DFT (r2SCAN) predicts that cubic Ga7Pd3 in No. 229 has a calculated band gap of 0.0 eV.

DFT (PBEsol) predicts that LiNiC2O6 in R-3 has a lowest optical phonon at the zone centre (negative if imaginary) of -186.9 cm⁻¹.

DFT (PBEsol) gives orthorhombic BaSeBr in No. 71 (fixed BaSBr cell) a shear modulus (Hill average) of 6.19 GPa, a Young's modulus (Hill average) of 17.28 GPa, a Poisson's ratio (Hill average) of 0.396, a longitudinal speed of sound in a polycrystal of 2.740 km/s and a transverse speed of sound in a polycrystal of 1.137 km/s.

hybrid DFT (HSE06) predicts that orthorhombic SnCd3Se3Te in No. 38 has a calculated band gap of 0.0 eV.

vdW-DF3-opt2 predicts that GaB3N3P in Amm2 has an energy of formation of -0.4 eV per atom.

MACE-MPA-0 (machine-learned potential) gives ScAl4N5 in Immm (-2.4% biaxial strain in the (001) plane) a volume of 9 Å³ per atom.

DFT (PBEsol) predicts that monoclinic InScLa2O6 in No. 12 has a volume of 14 Å³ per atom.

rVV10 predicts that rhombohedral Pb2SnFeO6 in No. 148 (ordered R-3 structure with 0% unlike-atom pairs) (remark: doubtful) has a volume of 16 Å³ per atom.

revM11 gives hexagonal Te2Se in No. 186 (ε = +3% along [0001], all other strain components zero) a calculated smallest direct gap of 4.531 eV.

SOGGA gives tetragonal Sr2SnO4 (strontium orthostannate) in No. 139 (at p = 15 GPa) a calculated band gap of 3.7 eV. Experiment gives Sr2SnO4 (Cmce) at ambient pressure an optical gap of 4.6 eV (roughly, at an unstated temperature, by optical absorption).

DFT (r2SCAN) predicts that tetragonal HgSn4SeTe4 in No. 107 (+3% shear deformation between [110] and [001]) has a mean distance to the nearest neighbour of 2.994 Å, a shortest distance from Te to its first shell of neighbours of 3.078 Å and a longest distance from Te to its first shell of neighbours of 3.478 Å.

DFT (r2SCAN) gives trigonal TiTa3C2Si2 in No. 156 a density of states within about 0.2 eV of the Fermi level of 0.378 states/eV per atom, a shear modulus (Hill average) of 98.51 GPa, a Young's modulus (Hill average) of 256.5 GPa, an elastic constant C11 of 278.4 GPa, an elastic constant C12 of 165.1 GPa and an elastic constant C13 of 179.3 GPa.

DFT (r2SCAN) predicts that YAu2GaAl in P4/nmm has a volume of 19 Å³ per atom.

MACE-MPA-0 (machine-learned potential) gives hexagonal CrMn2B6 in No. 191 an elastic constant C44 of 185.4 GPa, a Poisson's ratio (Hill average) of 0.184, a longitudinal speed of sound in a polycrystal of 9.273 km/s, a transverse speed of sound in a polycrystal of 5.770 km/s and an elastic Debye temperature of 975.0 K.

vdW-DF-cx predicts that KRb2Ag3O6 in C2/m (C2/m order with 67% unlike pairs) (remark: doubtful: it includes the strain energy of another functional's geometry) has an energy relative to the P2/m order of 0.181 meV/atom.

DFT (r2SCAN) gives LaNiO3 in R-3c a volume of 11 Å³ per atom. As measured, LaNiO3 (R-3c) has a volume of 11.25 Å³/atom (diffraction).

r²SCAN+rVV10 gives Ta4BC in P4/mbm a calculated band gap of 0.0 eV.

GLLB-SC gives tetragonal FeGa3 (iron trigallide) in No. 136 (uniaxially strained by +1.5% along [100]) a mean electron mass of 1.11 electron masses.

rigid-ion Morse (force field) predicts that tetragonal Cu2BaO2 in No. 141 (ε = +3% along [001], all other strain components zero) (remark: doubtful: it relaxed to a cell whose proportions differ from the given one's by over 8%) has an energy relative to the unstrained cell of 5.771 meV/atom and a uniaxial stress, positive in tension of 3.573 GPa.

DFT (PBEsol) predicts that orthorhombic ZrScNO2 in No. 74 (remark: doubtful: the gap is so narrow that the bands may be inverted) has a mean electron mass of 0.22 electron masses.

hybrid DFT (HSE06) gives orthorhombic FeTaN4 in No. 18 a calculated band gap of 0.0 eV.

DFT (r2SCAN) predicts that monoclinic Al2Na2As3 in No. 14 ((010) plane strained biaxially by -2.4%) has an energy relative to the unstrained cell of 7.053 meV/atom and a mean in-plane stress, positive in tension of -2.116 GPa.

SevenNet-l3i5 (machine-learned potential) predicts that ZnIn8 in I4/mmm (remark: without LO-TO splitting) has a top optical phonon of 75 cm⁻¹.

r²SCAN+D3(BJ) gives hexagonal ScLuH2Br4 in No. 174 a hole mass (harmonic mean over directions) of 1.367 m_e and an energy relative to the P-6m2 order of -1.726 meV/atom.